Formula	Space group	System	measured	Method	Remark	Result
Cd2Se3S	P21	temperature: 300	-	derived from AMSET without the carriers' screening of phonons (r²SCAN's bands fitted to HSE06's, with spin-orbit coupling), and from the phonons' Boltzmann equation (r²SCAN+rVV10)	-	peak figure of merit with holes at 600 K for the lattice scaled from 300 K 0.8
NiAlO₂	R3̄m	no spin	-	r²SCAN+U	-	density 5.10 g/cm³; states at Fermi level 0.122 per eV per atom
LaPr₆Pd	P6̄m2	-	-	r2SCAN meta-GGA	4f moments left out; the magnetic order is undecided	largest atomic moment 0.39 μB; magnetisation 0.00 T; size of the spin polarisation at Fermi level 0.00 %; lead of parallel spins over the best other order -1 meV per magnetic atom
GaAsO₄ (gallium orthoarsenate)	P2₁/c	(102̄) surface plane	-	r2SCAN meta-GGA	-	surface energy 1.22 J/m2
Bi₅Ga₄O₁₁	Pmc2₁	-	-	r²SCAN+rVV10	-	density 7.91 g/cm³; energy above competing phases 111 meV/atom; cohesive energy 4.31 eV/atom; states at Fermi level 0.05 per eV per atom
K2Cr3Hf4Si3O24	C2	-	-	r2SCAN meta-GGA	-	formation energy -2.79 eV/atom
Sr₄PdPt₄Cd	C2/m	-	-	r2SCAN meta-GGA	-	formation energy -0.82 eV/atom
Ca₃HfSn₂N₆	P3̄m1	-	-	r²SCAN+rVV10	-	volume 12.9 Å³/atom
IrGe	P6₃/mmc	-	-	r2SCAN meta-GGA	-	density 13.60 g/cm³; energy above competing phases 59 meV/atom; cohesive energy 5.78 eV/atom; states at Fermi level 0.34 per eV per atom
LiCaSbSiO6	P42/n	-	-	r²SCAN, harmonic	-	lowest optical phonon at Γ (negative if imaginary) by r2SCAN 112 cm⁻¹; highest phonon at Γ without the LO shift by r2SCAN 827 cm⁻¹; lowest phonon among the waves that double the cell (negative if imaginary) by r2SCAN 99 cm⁻¹; most imaginary phonon (negative, or 0 if there is none) by r2SCAN 0 cm⁻¹; top of the phonon spectrum by r2SCAN 858 cm⁻¹; mean phonon frequency by r2SCAN 415 cm⁻¹
YCuZn12	Fm-3c	spin-orbit: if heavy	-	phonons alone in r²SCAN, at 300 K	-	phonon-limited resistivity at 300 K in r2SCAN, with any correction for spin-orbit coupling 16.95 μΩ cm; mean free path of electrons at 300 K in r2SCAN, with any correction for spin-orbit coupling 19.6 nm
Cu₃VSeS₃	R3m	-	-	r²SCAN+rVV10	-	net magnetic moment 0.00 μB/atom
GaBr (gallium(I) bromide)	Cmcm	-	-	r²SCAN+D4	-	computed band gap 1.47 eV
Ba₃Zn₂Ga₄	Cmmm	spin-orbit: if heavy	-	linear response in r²SCAN	-	electron-phonon coupling λ 0.62
Cu₂O (copper(I) oxide)	Pn3̄m	temperature: 300	thermal conductivity 5.6 W/(m K) (single crystal, 300 K)	Boltzmann equation in PET-MAD, on a structure that the potential relaxed and DFT didn't	-	mean lattice thermal conductivity at 300 K by the Boltzmann equation in a learned potential 4.23 W/(m K); lattice thermal conductivity in its best direction at 300 K by the Boltzmann equation in a learned potential 4.23 W/(m K); lattice thermal conductivity in its worst direction at 300 K by the Boltzmann equation in a learned potential 4.23 W/(m K); ratio of the best direction's lattice thermal conductivity to the worst's at 300 K by the Boltzmann equation in a learned potential 1.00; mean lattice thermal conductivity with one isotope of each element at 300 K by the Boltzmann equation in a learned potential 4.28 W/(m K); mean width of the phonons, as a share of their frequency, at 300 K by the Boltzmann equation in a learned potential 4.20 %
MnAg₃	Cmmm	-	-	r2SCAN meta-GGA	-	volume 17.0 Å³/atom
DyPd2Sn	Fm-3m	-	-	r2SCAN meta-GGA	4f moments left out	net magnetic moment 0.00 μB/atom
SiC	P-3m1	-	SiC (cubic, F-43m): bulk modulus 210 GPa (293 K, polycrystal average from single-crystal data)	r2SCAN meta-GGA	-	bulk modulus 215 GPa
Sn2Sb2Se5	P-3m1	temperature: 900, bands: hse06, carriers: holes, doping: 19	-	AMSET without the carriers' screening of phonons (r²SCAN's bands fitted to HSE06's, with spin-orbit coupling)	-	Seebeck coefficient with 10¹⁹ holes per cm³ at 900 K by AMSET 126 μV/K; peak power factor with holes at 900 K by AMSET 19.6 μW/(cm K²); peak power factor with holes at 900 K by AMSET along the best axis 23.5 μW/(cm K²); ratio of the best axis's peak power factor with holes at 900 K by AMSET to the worst axis's at that doping 2.0; peak figure of merit with holes at 900 K for an assumed lattice 1.18
Cd₂Hf₇O₁₆	R3̄	-	-	HSE06 hybrid DFT	-	computed band gap 4.35 eV
CuPtO₂	Pmna	temperature: 300	-	Boltzmann equation in r²SCAN+U	without scattering by spins	mean lattice thermal conductivity in r2SCAN+U at 300 K 51.0 W/(m K); lattice thermal conductivity in its worst direction at 300 K by the Boltzmann equation in r2SCAN+U 41.83 W/(m K); ratio of the best direction's lattice thermal conductivity to the worst's at 300 K by the Boltzmann equation in r2SCAN+U 1.35
double perovskite NiMnIn₂O₆	-	-	-	r²SCAN+U	-	shear modulus 87 GPa; Young's modulus 227 GPa
OsIr₂ZnGa₂Ge₂	Pnn2	-	-	r2SCAN meta-GGA	-	shear modulus 85 GPa; Young's modulus 222 GPa
Pr₄W₈Si₈C₃	P4/mmm	-	-	r2SCAN meta-GGA	-	density 9.83 g/cm³; energy above competing phases 13 meV/atom; states at Fermi level 0.40 per eV per atom